Simulation summary

Formula; Space group; Method; Shear modulus of elasticity [GPa]; Modulus of elasticity in tension [GPa]; measured
Fe3GaSi2 (iron gallium silicide); P-3m1; DFT (PBEsol); 129; 330; -
Ba16CuGe15Si16; R3; r2SCAN meta-GGA; 32; 79; -
B1 HfC; -; r2SCAN meta-GGA; 195; 463; shear modulus 179 GPa (rock salt), Young's modulus 424 GPa (rock salt)
tetragonal Heusler Rh2FeSn; -; r2SCAN meta-GGA; 84; 222; -
BiAsSe; Pnma; r2SCAN+rVV10; 25; 61; -
Ac2SnTe (actinium tin telluride); I41/amd; r2SCAN+rVV10; 28; 71; -
BaMn2Sn2; I4/mmm; r2SCAN meta-GGA; 31; 76; -
Mg2Co3O8; R-3m; r2SCAN meta-GGA; 65; 173; -
MoAlB MAB phase; Cmcm; r2SCAN+rVV10; 157; 384; shear modulus 151.2 GPa (layered orthorhombic MoAlB, ceramic, 300 K, resonant ultrasound spectroscopy), Young's modulus 372.9 GPa (layered orthorhombic MoAlB, ceramic, 300 K, resonant ultrasound spectroscopy)
KCuO2 (potassium copper oxide); Cmcm; r2SCAN meta-GGA; 19; 50; -
AgCd2GaTe4 (silver cadmium gallium telluride); I-42m; r2SCAN+rVV10; 15; 41; -
Ba15LaCu8O24 (barium lanthanum copper oxide); C2; r2SCAN+U; 40; 104; -
intermetallic MgTaPd6; P4/mmm; r2SCAN meta-GGA; 75; 196; -
Sb16Te3; R-3m; r2SCAN+rVV10; 25; 63; -
Y16Si31P; Fmm2; r2SCAN meta-GGA; 37; 96; -
MoCoB (molybdenum cobalt boride); Pnma; r2SCAN meta-GGA; 195; 489; -
MnW17Se36 (manganese tungsten selenide); Amm2; r2SCAN+rVV10; 35; 86; -
AgCu2AsTe4; I-42m; r2SCAN+rVV10; 19; 51; -
PrMgSi2 (praseodymium magnesium silicide); I41/amd; r2SCAN meta-GGA; 58; 138; -
Cs15SrTa8I48 (cesium strontium tantalum iodide); C2; r2SCAN+rVV10; 6; 17; -
(H3O)4PtHfF12; P-1; r2SCAN+rVV10; 10; 25; -
intermetallic MoRu6Al5; Immm; r2SCAN meta-GGA; 123; 314; -
intermetallic AgAl; P-6m2; r2SCAN meta-GGA; 42; 110; -
RuCu3Si8P12; P1; r2SCAN meta-GGA; 54; 139; -